{"compound": "SnGe7Si4", "space_group": "P1, triclinic", "method": "GGA-PBEsol", "lowest q = 0 optical phonon frequency ν_opt (minus sign if imaginary) [cm^-1]": 60.21}
{"compound": "NaKAsH", "space_group": "P3m1, trigonal", "system": "in the KNaPH lattice", "method": "r²SCAN", "remark": "without LO-TO splitting", "highest Γ-point phonon frequency [cm^-1]": 1986}
{"compound": "RuMoCr2", "space_group": "R-3m, rhombohedral", "method": "HSE06", "E_form [eV per atom]": 0.70}
{"compound": "RuLiF6", "space_group": "P312, trigonal", "system": "under biaxial strain of +3% in the (11-20) plane", "method": "r²SCAN", "remark": "without LO-TO splitting", "highest Γ-point phonon frequency [cm^-1]": 648}
{"compound": "AgCu2In", "space_group": "Ama2", "method": "GGA-PBEsol", "computed band gap [eV]": 0.00}
{"compound": "Ag3Pt", "space_group": "Pm-3m, cubic", "system": "under uniaxial strain of +2% in the [111] direction", "method": "MS-PBEl", "computed band gap [eV]": 0.00}
{"compound": "Hf4GaSi", "space_group": "I422", "method": "HSE06", "bulk modulus [GPa]": 136}
{"compound": "CrRb2F4", "space_group": "I4/mmm, tetragonal", "method": "r²SCAN", "cell volume per atom [Å³ per atom]": 17.6}
{"compound": "Pd8VNb", "space_group": "Cmmm, orthorhombic", "method": "GGA-PBEsol", "Debye characteristic temperature from elastic data [K]": 352.6}
{"compound": "K4Ca2Cd2BiSb3", "space_group": "Fmm2", "method": "GGA-PBEsol", "remark": "doubtful", "static k value": 14.3}
{"compound": "D022 VNi3", "space_group": "I4/mmm", "system": "+0.8% uniaxial strain along [001]", "method": "BLYP", "density of states within about 0.2 eV of the Fermi energy [states/eV per atom]": 0.772, "average v_F [10⁵ m/s]": 2.525, "ΔE vs. the undeformed cell [meV/atom]": 0.425, "stress along the uniaxial loading direction (positive for tension) [GPa]": 1.388}
{"compound": "Au6As2O6SeS", "space_group": "R3, rhombohedral", "method": "HISS+SOC", "computed direct band gap [eV]": 2.450}
{"compound": "3R-MoSSe", "space_group": "R3m, rhombohedral", "system": "+1.5% (0001) biaxial strain, out-of-plane dimension fixed", "method": "r2SCAN+rVV10", "computed direct band gap [eV]": 1.528}
{"compound": "CuMg2Sr", "space_group": "R3m, rhombohedral", "system": "in the SrMg2Pt lattice", "method": "r²SCAN", "average nearest-neighbour interatomic distance [Å]": 2.846, "mean distance between the copper site and the 7 closest atoms [Å]": 2.818}
{"compound": "monoclinic ZrO2", "space_group": "P21/c", "system": "-2.4% uniaxial strain along [010]", "method": "GW (G0W0@HSE06)", "computed band gap [eV]": 5.88, "experimental value": "unstrained ZrO2 (P21/c): band gap = 5.5 eV"}
{"compound": "PtHfS4", "space_group": "P-3m1, trigonal", "system": "under biaxial strain of -1% in the (0001) plane", "method": "HSE06+D3", "lowest q = 0 optical phonon frequency ν_opt (minus sign if imaginary) [cm^-1]": 21.69}
{"compound": "Zn4FeMn", "space_group": "P4/mmm, tetragonal", "method": "r²SCAN", "density of states within about 0.2 eV of the Fermi energy [states/eV per atom]": 0.451, "spin polarization near the Fermi level [%]": -45.55, "maximum spin magnetic moment on a single atom [μB]": 3.892}
{"compound": "Hg3BeS2Se2", "space_group": "Fmm2, orthorhombic", "system": "under biaxial strain of -1% in the (001) plane", "method": "r²SCAN", "lowest q = 0 optical phonon frequency ν_opt (minus sign if imaginary) [cm^-1]": 20.12}
{"compound": "HfPt2Au", "space_group": "I4/mmm", "system": "-1% biaxial strain in the (001) plane", "method": "r²SCAN", "density of states within about 0.2 eV of the Fermi energy [states/eV per atom]": 0.283, "average v_F [10⁵ m/s]": 7.118, "ΔE vs. the undeformed cell [meV/atom]": 2.931, "avg. in-plane stress (+ = tension) [GPa]": -2.917}
{"compound": "Cr2Ti3Si2C7", "space_group": "R3m, rhombohedral", "method": "GGA-PBEsol", "net magnetic moment μ [Bohr magnetons per atom]": 0.21}
{"compound": "GaBP2", "space_group": "P3m1, trigonal", "system": "under uniaxial strain of +2% in the [1-100] direction", "method": "HSE06", "computed band gap [eV]": 1.00}
{"compound": "GaAlAuAgSe4", "space_group": "I-4, tetragonal", "method": "PET-OMAD-S (machine-learned potential)", "cell volume per atom [Å³ per atom]": 24.1}
{"compound": "RhRuZrZn", "space_group": "F-43m, cubic", "method": "r2SCAN-L", "E_form [eV per atom]": -0.55}
{"compound": "Au5Y", "space_group": "F-43m, cubic", "method": "MACE-MPA-0 (machine-learned potential)", "shear modulus (VRH average) [GPa]": 26.43, "E_Hill [GPa]": 73.41, "elastic constant C11 [GPa]": 132.9, "elastic constant C12 [GPa]": 98.69, "elastic constant C44 [GPa]": 35.41, "Poisson's ratio (Hill)": 0.389}
{"compound": "CsC4N3", "space_group": "P-1, triclinic", "method": "SCAN", "remark": "doubtful: it includes the strain energy of another functional's geometry", "E_form [eV per atom]": 0.03}
{"compound": "C40 VSi2", "space_group": "P6222, hexagonal", "system": "+2% (11-20) biaxial strain, out-of-plane dimension fixed", "method": "HSE06", "density of states within about 0.2 eV of the Fermi energy [states/eV per atom]": 0.389, "ΔE vs. the undeformed cell [meV/atom]": 15.82, "avg. in-plane stress (+ = tension) [GPa]": 9.725}
{"compound": "W3Te5S", "space_group": "Cm", "method": "LAK", "remark": "doubtful: it includes the strain energy of another functional's geometry", "E_form [eV per atom]": -0.10}
{"compound": "Y2Mn4SnSi3", "space_group": "Amm2", "method": "HSE06", "remark": "doubtful", "E_form [eV per atom]": -0.48}
{"compound": "GaSc3O6", "space_group": "Cmc21, orthorhombic", "system": "at 12 gigapascals", "method": "HSE06+BSE", "n(589 nm) with excitonic effects": 2.168}
{"compound": "Sr2Al3Zn", "space_group": "R-3m", "method": "r²SCAN", "remark": "doubtful", "basal-plane ρλ [10⁻¹⁶ Ω m²]": 11.61}
{"compound": "YNaO2", "space_group": "P63/mmc, hexagonal", "system": "under uniaxial strain of +2% in the [11-20] direction, other dimensions fixed", "method": "WC", "computed direct band gap [eV]": 3.868}
{"compound": "ZnMg5O6", "space_group": "P-3m1, trigonal", "system": "under biaxial strain of +0.75% in the (0001) plane", "method": "GGA-PBEsol", "remark": "without LO-TO splitting", "highest Γ-point phonon frequency [cm^-1]": 666}